Computed values

compound; space group; system; functional; remark; result; lab value
Sn2Zn2SrBa; P-3m1, No. 164; -1.6% biaxial strain in the (0001) plane; DFT-r2SCAN; -; "density of electronic states g(E) within roughly 0.2 eV on either side of the Fermi level 0.235 states/eV per atom; E_strain 5.442 meV per atom; avg. in-plane stress (+ = tension) -1.709 GPa"; -
CuPd2Ta; P4/mmm, No. 123; -; LAK; -; "density of electronic states g(E) within roughly 0.2 eV on either side of the Fermi level 0.542 states/eV per atom; average Fermi velocity 4.825 10⁵ m/s"; -
Pt2Co3Nb3; Pmm2, No. 25; -; DFT-HSE06; -; "density of electronic states g(E) within roughly 0.2 eV on either side of the Fermi level 0.375 states/eV per atom; DOS spin polarization near E_F 6.34 %; maximum local spin moment 2.215 μ_B"; -
NiRh3; P63/mmc, No. 194; at 8 GPa; DFT (LDA); -; "density of electronic states g(E) within roughly 0.2 eV on either side of the Fermi level 1.746 states/eV per atom; DOS spin polarization near E_F -1.69 %; maximum local spin moment 0.682 μ_B"; -
SnAu2Al2; P3m1, No. 156; -; DFT-PBEsol; -; density of electronic states g(E) within roughly 0.2 eV on either side of the Fermi level 0.375 states/eV per atom; -
WMnS2Se2; P-3m1, No. 164; -; PBEsol+SOC; -; "density of electronic states g(E) within roughly 0.2 eV on either side of the Fermi level 0.330 states/eV per atom; maximum local spin moment 2.778 μ_B; maximum absolute m_orb over all atomic sites 0.006 μ_B"; -
NaCl-type neptunium monosulfide; -; -; DFT-r2SCAN; -; "density of electronic states g(E) within roughly 0.2 eV on either side of the Fermi level 1.824 states/eV per atom; average Fermi velocity 1.655 10⁵ m/s; DOS spin polarization near E_F 71.01 %; maximum local spin moment 3.619 μ_B"; ordered moment 0.9 μB (for Np, 4.2 K)
Fe2B (diiron boride); I4/mcm, No. 140; at 3 GPa; DFT-PBEsol; -; "density of electronic states g(E) within roughly 0.2 eV on either side of the Fermi level 0.853 states/eV per atom; DOS spin polarization near E_F -8.15 %; maximum local spin moment 1.625 μ_B; magnetocrystalline anisotropy per atom (positive favours an easy axis over an easy plane) 0.049 meV per atom; volumetric magnetocrystalline anisotropy K_mc (positive for easy axis, negative for easy plane) 0.920 MJ/m³; orbital magnetic moment of the most magnetic element 0.036 μ_B"; "Fe2B (I4/mcm) at ambient pressure: magnetic anisotropy constant 0.43 MJ/m³ (magnitude only); Fe2B (tetragonal CuAl2-type, I4/mcm) at ambient pressure: ordered moment 1.9 μB (for Fe)"
TaTi2MgO6; R3, No. 146; -; DFT-r2SCAN; -; density of electronic states g(E) within roughly 0.2 eV on either side of the Fermi level 0.428 states/eV per atom; -
Ga4NAs2Bi; R3m, No. 160; -; vdW-DF2; -; density of electronic states g(E) within roughly 0.2 eV on either side of the Fermi level 0.163 states/eV per atom; -
Zr4AsSe5; C2/m, No. 12; +2.4% biaxial strain in the (001) plane; r2SCAN+SOC; -; density of electronic states g(E) within roughly 0.2 eV on either side of the Fermi level 0.414 states/eV per atom; -
CoNiInSb; Pmma; +3% biaxial strain in the (100) plane, other dimensions held; DFT-HSE06; doubtful: the cells may be in different spin or electronic states, so their differences needn't come from the stated change; "density of electronic states g(E) within roughly 0.2 eV on either side of the Fermi level 0.344 states/eV per atom; DOS spin polarization near E_F 14.08 %; maximum local spin moment 1.816 μ_B"; -